hexagonal close-packed Ag, -0.5% (0001) biaxial strain
functional: PET-MAD-S 1.6 (machine-learned potential)
atomic volume: 17.4 Å³/atom
lab value: unstrained Ag (P63/mmc): volume = 17.81 Å³/atom (diffraction)

tetragonal Al1 Na1 Si1 in P4/nmm, external pressure of 6 GPa
functional: r2SCAN+rVV10
atomic volume: 18.3 Å³/atom
lab value: Al1 Na1 Si1 (P4/nmm) at ambient pressure: volume = 21.03 Å³/atom (diffraction)

CsCl-type RuSi
functional: LDA
atomic volume: 12.1 Å³/atom

B1 NbC
functional: GGA-PBEsol
atomic volume: 11.0 Å³/atom
lab value: volume = 11.16 Å³/atom (diffraction)

thortveitite (Sc2Si2O7) in C2/m
functional: GGA-PBEsol
atomic volume: 11.5 Å³/atom
lab value: volume = 11.47 Å³/atom (diffraction)

cooperite (PtS), uniaxial strain ε = -0.5% along [001]
functional: optB88-vdW
atomic volume: 19.1 Å³/atom
lab value: unstrained PtS (P42/mmc): volume = 18.36 Å³/atom (diffraction)

cubic Cd1 Li1 Mg1 Pd1 in F-43m
functional: GGA-PBEsol
atomic volume: 16.5 Å³/atom

tetragonal O2 Rh1 in P42/mnm
functional: vdW-DF-C09
atomic volume: 10.4 Å³/atom

cubic Mo2 Nb1 W1 in Fm-3m
functional: MACE-MPA-0 (machine-learned potential)
atomic volume: 16.4 Å³/atom

c-BN, uniaxial strain ε = +2.4% along [001]
functional: non-SCC DFTB (tight binding)
atomic volume: 6.5 Å³/atom
lab value: unstrained BN (F-43m): volume = 5.91 Å³/atom (diffraction)

cubic Al1 Au2 Hf1 in Fm-3m
functional: PET-OMAD-S (machine-learned potential)
atomic volume: 17.5 Å³/atom

tetragonal Al1 O4 P1 in I-4
functional: r2SCAN+D4
atomic volume: 14.9 Å³/atom
lab value: Al1 O4 P1 (P3221): volume = 12.88 Å³/atom (298 K, diffraction)

rhombohedral KNbO3 in R3m, at 6 GPa
functional: r2SCAN+rVV10
atomic volume: 12.4 Å³/atom
lab value: KNbO3 (P4mm) at ambient pressure: volume = 12.98 Å³/atom (diffraction)

trigonal Cd1 S3 Zn2 in P3m1
functional: GGA-PBEsol
atomic volume: 21.0 Å³/atom

rhombohedral In1 Na1 O2 in R-3m
functional: LDA
atomic volume: 11.9 Å³/atom

tetragonal ordered Ba0.5Sr0.5Cl2 in P4/mmm
functional: GGA-PBEsol
atomic volume: 29.5 Å³/atom